Simulation summary

Within PET-MAD-S 1.6+D3(BJ) (machine-learned potential), ordered Sr0.5Ca0.5InAlTe2.5Se1.5 (#1) is found to have an E_form of -1.06 eV/atom. Within EAM (force field), FeCoPtNi (#160) (remark: without LO-TO splitting) is found to have an ω_max(Γ) of 290 cm-1. In experiments on LiNbO3 (R3c), the band gap is 4.09 eV (UV absorption edge). ilmenite-type LiNbO3 (R-3) was studied in HSE, where its calculated widest band gap in the vicinity of the Fermi level equals 5.506 eV and its calculated gap between the highest occupied and lowest unoccupied levels equals 5.506 eV. Within GGA-PBEsol, a neutral Ag-on-Sc antisite in Sc2Ag2SnS6 (#12) (supercell size: 33 atoms) (remark: doubtful) is found to have a calculated widest band gap in the vicinity of the Fermi level of 0.302 eV. Hf3Nb3Sn2 (R-3) was studied in r²SCAN, where its E_form equals -0.24 eV/atom. An Au dopant on a Pd site (12-fold site) in PdNi2Ge2 (#1) (1 out of 6) was studied in MS-PBEl (remark: doubtful: it includes the strain energy of another functional's geometry), where its ΔE_sub equals 1.02 eV. Experimentally, Cu2V2O7 (Fdd2) has a band gap of 2.13 eV (powder, diffuse reflectance). Within HISS, Cu2V2O7 (Fdd2) (remark: not the ground state) is found to have a calculated energy band gap of 3.99 eV. Ti3CuAl2 (#10) was studied in r2SCAN+D3(BJ)-ATM, where its volume per atom equals 15.2 Å³ per atom. A Cl dopant on a F site in ReO3-type scandium fluoride (1 out of 24) was studied in HSE, where its calculated widest band gap in the vicinity of the Fermi level equals 6.766 eV and its calculated gap between the highest occupied and lowest unoccupied levels equals 6.766 eV. Within PET-MAD-S 1.6+D3(BJ) (machine-learned potential), ordered Hg0.75Zn0.125Cd0.125Te (#1) is found to have an E_form of -0.28 eV/atom. The (010) surface of Bi2InO4F (C2/m) (8.5 Å film) was studied in SG4, where its E_vac − E_CBM equals 3.72 eV. δ1-molybdenum mononitride was studied in r2SCAN+D3(BJ), where its average DOS within approximately ±0.4 eV of the Fermi level equals 0.540 states/eV per atom. γ-Ba4Ta2O9 (#176) was studied in DD-PBE0, where its calculated widest band gap in the vicinity of the Fermi level equals 6.566 eV and its calculated gap between the highest occupied and lowest unoccupied levels equals 6.566 eV. TaTiV2Si2 (#99) was studied in PET-MAD-S 1.6 (machine-learned potential), where its volume per atom equals 14.4 Å³ per atom. Within HSE, a (110)-oriented IrNi5Zn4 surface (#123) (t_film = 7.4 Å) is found to have a calculated energy band gap of 0.00 eV. The (001) surface of Cs2AgCl (Cmcm) (14.6 Å film) was studied in GGA-PBEsol, where its electron work function equals 1.89 eV. The neutral Ge vacancy (9-fold site) in Sc5Ge3 (#69) (supercell of 32 atoms, under germanium-rich conditions) was studied in DFT-LDA (remark: doubtful: it includes the strain energy of another functional's geometry), where its defect formation enthalpy ΔHf equals 3.25 eV. Within r2SCAN+SOC, the (111) surface of Rb2NbCl6 (Fm-3m) (11.5 Å film) (remark: doubtful: it includes the strain energy of another functional's geometry) is found to have a surface energy σ of 0.09 J/m2. YZnNiGe2 (#119) was studied in GGA-PBEsol (remark: without LO-TO splitting), where its ω_max(Γ) equals 267 cm-1. Within RS-DDH, a neutral In vacancy in RbInP (C2/m) (36-atom cell) is found to have a net spin magnetization integrated over the cell of 1 Bohr magnetons and a maximum spin magnetic moment on a single atom of 0.180 Bohr magnetons. The (11-20) surface of RuCo2Ag (P3m1) (7.9 Å film) was studied in rev-vdW-DF2 (remark: doubtful: it includes the strain energy of another functional's geometry), where its surface energy σ equals 2.12 J/m2. Within HSE, a (001)-oriented orthorhombic yttrium nickelate perovskite surface (t_film = 5.1 Å) is found to have a calculated energy band gap of 1.57 eV. a (11-20)-oriented Na2Li2CaBi2 surface (#166) (t_film = 9.9 Å) was studied in GGA-PBEsol, where its surface energy σ equals 0.47 J/m2. a (110)-oriented Sr3Mg2Au3Sn surface (#38) (t_film = 8.2 Å) was studied in GGA-PBEsol, where its calculated energy band gap equals 0.00 eV. Within DFT-LDA, SrCaNH (Imma) (remark: doubtful) is found to have a harmonic mean of the directional hole effective masses of 2.463 m0. The (010) surface of CaIrO4 (P21/c) (5.1 Å film) was studied in r2SCAN+D3(BJ)-ATM (remark: doubtful: it includes the strain energy of another functional's geometry), where its surface energy σ equals 1.04 J/m2. Within GGA-PBEsol, a neutral C interstitial defect in Mo5RuAl2 (#115) (supercell size: 32 atoms) is found to have an average DOS within approximately ±0.4 eV of the Fermi level of 0.585 states/eV per atom. Within r2SCAN+rVV10, a (10-10)-oriented PdNiGe surface (#189) (t_film = 5.4 Å) is found to have an average DOS within approximately ±0.2 eV of the Fermi level of 0.469 states/eV per atom. A Sn dopant on a Sb site in RbLi2SbBr6 (#148) (1 out of 4) was studied in HSE, where its ΔE_sub equals -0.05 eV. As measured, undoped MoTe2 (2H hexagonal, P63/mmc) has a band gap of 0.83 eV. Within TPSSh, Al substituting for Mo in 2H-MoTe2 (P63/mmc) (1 in 8) (remark: doubtful) is found to have a calculated widest band gap in the vicinity of the Fermi level of 0.346 eV, a calculated gap between the highest occupied and lowest unoccupied levels of 0.000 eV, a net spin magnetization integrated over the cell of 0.500 Bohr magnetons and a maximum spin magnetic moment on a single atom of 0.119 Bohr magnetons. Within r2SCAN+D3(BJ)-ATM, Au4Sn3Sb (#25) is found to have a volume per atom of 22.0 Å³ per atom. a (110)-oriented Ta3Pt4 surface (#139) (t_film = 11.9 Å) was studied in WC, where its average DOS within approximately ±0.2 eV of the Fermi level equals 0.545 states/eV per atom.